C14 ZrAl2 (P63/mmc), Si substituting for Al (site 1 of 2), 1 in 24
functional: DFT (r2SCAN)
average DOS within approximately ±0.4 eV of the Fermi level: 0.330 states/eV per atom

C15 Ni2Hf, Au_Ni, substitution level 1/16
functional: RPBE
remark: doubtful: it includes the strain energy of another functional's geometry
substitution energy E_sub: 0.62 eV

SnSiO4 (Cmmm), (010) surface, 6.4 Å film
functional: HSE06@PBE
ionization energy: 8.86 eV

tetragonal Ni9Fe2Mn (P4/mmm, #123), Co_Ni (site 1 of 4), 5.56% Co-doped
functional: DFT-PBEsol
a-axis length: 3.497 Å
lattice constant c: 10.47 Å
average distance from the dopant site to its 12 nearest neighbors: 2.469 Å
relative variation of the volume per atom: -0.042 %

L12 Fe3Ga (Pm-3m), (111) surface, 4.2 Å film
functional: r²SCAN+rVV10
work function: 4.87 eV

BiSbTe3, two-dimensional (2D) nanosheet
functional: DFT-PBEsol
calculated width of the largest electronic gap close to E_F: 0.779 eV
calculated energy gap between occupied and unoccupied states: 0.779 eV

rhombohedral AlGaMnSe4 (R3m, #160), two-dimensional (2D) nanosheet, 2 monolayers
functional: PBE+D3(BJ)
remark: doubtful
work function: 3.68 eV

trigonal SnSi2Ge3 (P3m1, #156), In_Si (site 2 of 2), substitution level 1/8
functional: DFT (LDA)
substitution energy E_sub: 0.45 eV

WSe2 (P63/mmc), under -3% of biaxial strain in the (0001) plane
functional: DFT-PBE
calculated width of the largest electronic gap close to E_F: 0.834 eV
calculated energy gap between occupied and unoccupied states: 0.834 eV
measured: unstrained WSe2 (2H, P63/mmc): band gap = 1.2 eV

bcc Fe, Re_Fe, substitution level 1/32
functional: DFT-PBEsol
remark: doubtful
average DOS within approximately ±0.4 eV of the Fermi level: 0.873 states/eV per atom
near-E_F spin polarization: 27.91 %
total spin magnetic moment of the cell: 66.09 μ_B
largest on-site spin moment: 2.331 μ_B

tetragonal PdCoFe (I4mm, #107), (100)-oriented surface, film 5.8 angstroms in thickness
functional: DFT-PBE
average nearest-neighbor distance: 2.445 Å
distance between the top and bottom atomic planes of the slab: 4.149 Å
minimum distance between any two atoms: 2.341 Å

Ir4C (Pm-3m)
functional: DFT-PBE
formation energy per atom: 0.65 eV/atom

orthorhombic HfSiO4 (Cmmm, #65), (010)-oriented surface, film 9.8 angstroms in thickness
functional: DFT-PBE
E_vac − E_CBM: 5.56 eV

C15 Mo2Zr, Mn_Mo, substitution level 1/16
functional: DFT-PBEsol
average DOS within approximately ±0.4 eV of the Fermi level: 0.669 states/eV per atom

cubic W4RbCsO12 (F-43m, #216)
functional: PET-OMAD-S (machine-learned potential)
remark: doubtful: the cell and its end members may not have kept one structure
energy of mixing ΔE_mix (reference states: CsW2O6 and RbW2O6, both in space group Fd-3m): -0.081 meV atom⁻¹

monoclinic Bi2In2Ni3 (C2/m, #12), (001)-oriented surface, film 5.2 angstroms in thickness
functional: DFT-PBE
average DOS within approximately ±0.2 eV of the Fermi level: 0.602 states/eV per atom

Na3I2Br (P-6m2)
functional: PBE+D3(BJ)
remark: doubtful: it includes the strain energy of another functional's geometry
formation energy per atom: -1.71 eV/atom

LaRu3Si2 (P6/mmm), Ba substituting for La, 1 in 9
functional: DFT (LDA)
remark: doubtful: it includes the strain energy of another functional's geometry
substitution energy E_sub: 2.29 eV

VMoN2 (P63/mmc), (10-10) surface, 7.3 Å film
functional: DFT-PBE
work function: 4.55 eV

orthorhombic VNbO5 (Pmn21, #31), (100)-oriented surface, film 7.4 angstroms in thickness
functional: DFT-PBE
average nearest-neighbor distance: 1.735 Å
distance between the top and bottom atomic planes of the slab: 6.245 Å
minimum distance between any two atoms: 1.606 Å

orthorhombic ZnRuB4 (Pmm2, #25), (110)-oriented surface, film 4.9 angstroms in thickness
functional: DFT-PBE
surface formation energy: 0.70 J m⁻²

hexagonal GaN
functional: DFT-PBE
remark: doubtful: it includes the strain energy of another functional's geometry
formation energy per atom: -0.58 eV/atom
measured: formation enthalpy = -160 kJ/mol, or -0.85 eV/atom

orthorhombic Co2Rh (Immm, #71), (010)-oriented surface, film 5.4 angstroms in thickness
functional: DFT (LDA)
total magnetic moment per atom: 1.48 μB per atom

pilsenite (Bi4Te3) (R-3m, #166), (11-20)-oriented surface, film 4.4 angstroms in thickness
functional: DFT-PBEsol
work function: 3.90 eV

rhombohedral Zn2SSe (R3m, #160)
functional: PET-OMat-S (machine-learned potential)
mean atomic volume: 21.9 Å^3/atom

orthorhombic SnTiP2N6 (Imm2, #44)
functional: DFT-PBE
remark: doubtful
mean high-frequency relative permittivity: 6.239
n_avg (long-wavelength limit, mean over directions): 2.498

cubic Te (Pm-3m, #221)
functional: PBE+D3(BJ)
mean atomic volume: 31.8 Å^3/atom
measured: Te (P3121): volume = 33.99 Å³/atom (diffraction)

hexagonal GeSiC2 (P-6m2, #187), neutral v_C (next to 3 Si), 36-atom cell, μ_i = μ_i(pure element)
functional: rVV10
remark: doubtful
formation enthalpy: 3.90 eV

NbW (Cmmm), (010) surface, 11.4 Å film
functional: SevenNet-0 (machine-learned potential)
surface formation energy: 2.69 J m⁻²

monoclinic Zn4Hg3Se2Te5 (Cm, #8)
functional: DFT (r2SCAN)
calculated energy gap between occupied and unoccupied states: 0.000 eV

orthorhombic SnSi3 (Fmm2, #42), (010)-oriented surface, 9.6 Å film with H-terminated surfaces
functional: DFT-PBEsol
remark: doubtful: it includes the strain energy of another functional's geometry
surface energy referenced to the bulk and molecular H2: 0.309 J m⁻²

tetragonal AlGa4As5 (I-4, #82)
functional: HSE06@PBE
calculated band gap E_g: 1.44 eV
measured: Al0.2Ga0.8As (alloy, F-43m): band gap = 1.7 eV (film, host layers of quantum well solar cell)